r2SCAN+U gives La5V2O12 (C2) a calculated minimum vertical gap between the valence and conduction bands of 1.57 eV.
DFT-HSE06 gives RbYHf2O6 (P21/m) a calculated minimum vertical gap between the valence and conduction bands of 5.86 eV.
DFT-HSE06 gives V$_{3}$Sr$_{5}$O$_{12}$I (P6$_{3}$/m, no. 176) a calculated minimum vertical gap between the valence and conduction bands of 3.71 eV and a bandgap calculated with spin–orbit coupling (SOC) of 3.62 eV.
DFT-HSE06 predicts that scandium dioxide (C2/m, no. 12) has a calculated minimum vertical gap between the valence and conduction bands of 5.46 eV.
DFT-HSE06 predicts that Ga$_{4}$As$_{2}$O$_{9}$ (Pmna, no. 53) has a calculated minimum vertical gap between the valence and conduction bands of 4.19 eV and a bandgap calculated with spin–orbit coupling (SOC) of 4.19 eV.
DFT-HSE06 predicts that SnSr$_{3}$S$_{4}$ (Pmmm, no. 47) has a calculated minimum vertical gap between the valence and conduction bands of 2.20 eV and a bandgap calculated with spin–orbit coupling (SOC) of 1.93 eV.
DFT-HSE06 predicts that double perovskite UMgBa$_{2}$O$_{6}$ has a calculated minimum vertical gap between the valence and conduction bands of 3.95 eV.
r2SCAN+rVV10 predicts that gallium sesquisulfide (P2$_{1}$, no. 4) has a calculated minimum vertical gap between the valence and conduction bands of 2.93 eV. In the lab, Ga2S3 (Cc) shows a band gap of 3.2 eV.
DFT-HSE06 predicts that Ba$_{6}$Si$_{2}$O$_{9}$S (Fm$\bar{3}$m, no. 225) has a calculated minimum vertical gap between the valence and conduction bands of 4.84 eV.
DFT-HSE06 gives BaSiP2 (C2/c) a calculated minimum vertical gap between the valence and conduction bands of 1.45 eV and a bandgap calculated with spin–orbit coupling (SOC) of 1.43 eV.
HSEsol gives Sn$_{3}$CaO$_{7}$ (P$\bar{1}$, no. 2) a calculated minimum vertical gap between the valence and conduction bands of 3.07 eV, a bandgap calculated with spin–orbit coupling (SOC) of 2.98 eV, a ρ$_{calc}$ of 6.55 g/cc and a formation energy with respect to competing phases of 101 meV atom⁻¹.
DFT-HSE06 predicts that GaAl3N4 (P63mc) has a calculated minimum vertical gap between the valence and conduction bands of 4.94 eV and a bandgap calculated with spin–orbit coupling (SOC) of 4.94 eV. Experimentally, Al0.75Ga0.25N (alloy, wurtzite, P63mc) has a band gap of 5.25 eV (film, 300 K, deep-UV photoluminescence).